Calculated properties

With GGA-PBEsol, we obtain for the (010) surface of CsBeBr3 (space group Cmc21) (7.1 Å film) an ionisation energy of 6.32 eV.
Calculations on the (100) surface of Ba4As2O (space group I4mm) (10.1 Å film) with SCAN+rVV10 yield an ionisation energy of 2.13 eV.
Calculations on a (010) slab of K2AgVS4 (space group Fddd) (16.1 Å film) with DFT-LDA yield an ionisation energy of 4.89 eV.
Calculations on a (11-20) slab of ordered Ba0.5Sr0.5Te (space group R3m) (4.7 Å film) with TM yield an ionisation energy of 4.28 eV.
Calculations on a (11-20) slab of SrPdF6 (space group R-3m) (7.3 Å film) with r²SCAN+rVV10 yield an ionisation energy of 8.99 eV.
With r²SCAN+rVV10, we obtain for a 2D slab of MgSnO2 (space group Pmm2) (1 layer) (remark: doubtful) an ionisation energy of 4.71 eV.
With r²SCAN+SOC, we obtain for a (001) slab of Ba5Sb4 (space group Cmce) (18.0 Å film) an ionisation energy of 2.51 eV.
With optPBE-vdW, we obtain for a Fe substitutional on Ga (Fe_Ga) (next to 1 In, 1 S and 2 Se) in a sheet of ordered In0.25Ga0.75Se0.75S0.25 (1 in 12) an ionisation energy of 5.37 eV.
With N12-SX, we obtain for the (110) surface of Cs2LuAgF6 (space group Fm-3m) (6.4 Å film) an ionisation energy of 6.70 eV.
Calculations on the (001) surface of Mg2Si (space group Pnma) (4.0 Å film) with r²SCAN yield an ionisation energy of 3.02 eV.
With r²SCAN+D3(BJ), we obtain for a (100) slab of ordered Mg0.2Cd0.8Se (space group I-4) (4.8 Å film) an ionisation energy of 6.10 eV.
With TASK, we obtain for the (001) surface of IrPTe (space group Pbca) (12.2 Å film) an ionisation energy of 4.85 eV.
Calculations on a (110) slab of Sr2OTe (space group Cmcm) (12.2 Å film) with r²SCAN yield an ionisation energy of 4.52 eV.
Calculations on a (100) slab of NaLiZnO2 (space group C2/m) (15.8 Å film) with GGA-PBEsol yield an ionisation energy of 4.10 eV.
With r²SCAN, we obtain for a (010) slab of In3GaNAs3 (space group Cm) (4.0 Å film) an ionisation energy of 5.59 eV.
Calculations on the (001) surface of LiYS2 (space group I41/amd) (11.0 Å film) with HSE yield an ionisation energy of 5.47 eV.
Calculations on a (100) slab of tetragonal strontium cobalt tungstate (8.3 Å film) with r²SCAN (remark: not the ground state) yield an ionisation energy of 4.25 eV.
With r²SCAN, we obtain for a (11-20) slab of CsCrSe2 (space group R-3m) (9.6 Å film) an ionisation energy of 3.32 eV.
With HSE, we obtain for a (10-10) slab of FrSnAs (space group P63mc) (7.3 Å film) an ionisation energy of 2.97 eV.
Calculations on a (100) slab of InGa2As2Sb (space group Imm2) (6.3 Å film) with PBEsol+D3(BJ) yield an ionisation energy of 4.80 eV.
With HSE12+SOC, we obtain for the (010) surface of NaLiZnSe2 (space group C2/m) (4.0 Å film) an ionisation energy of 5.89 eV.
Calculations on a (10-10) slab of CaAuSb (space group P63mc) (12.1 Å film) with GGA-PBEsol yield an ionisation energy of 3.99 eV.
Calculations on the (001) surface of K2TeBr4I2 (space group C2/m) (12.9 Å film) with HISS yield an ionisation energy of 6.64 eV.
Calculations on the (11-20) surface of In3AlAs4 (space group P3m1) (8.4 Å film) with HISS yield an ionisation energy of 5.83 eV.
With HISS, we obtain for a (001) slab of yttrium sesquiselenide (space group Fddd) (12.1 Å film) an ionisation energy of 6.11 eV.
Experimentally, ZrS2 (P-3m1) has an ionisation energy of 6.9 eV (single crystal, (001) face, photoemission threshold). With HISS, we obtain for a 2D slab of zirconium(IV) sulfide (space group R-3m) (3 layers) an ionisation energy of 7.51 eV.
With r²SCAN, we obtain for a (100) slab of ordered Na0.8Li0.2I (space group Immm) (8.9 Å film) an ionisation energy of 5.96 eV.
With HISS, we obtain for a (101) slab of silver cadmium iodide (space group I-42m) (17.0 Å film) an ionisation energy of 7.14 eV.
With PBEsol+D3, we obtain for the (11-20) surface of Cs2SiH6 (space group P-3m1) (11.5 Å film) an ionisation energy of 3.50 eV.
With GGA-PBEsol, we obtain for a (11-20) slab of ZnGaAsS (space group R3m) (17.6 Å film) an ionisation energy of 5.21 eV.
Calculations on a (110) slab of NaBH3 (space group P-1) (11.2 Å film) with DFT-LDA yield an ionisation energy of 5.28 eV.
Calculations on a sheet of PtSSe (space group P-3m1) (1 layer) with r²SCAN (remark: doubtful) yield an ionisation energy of 6.64 eV.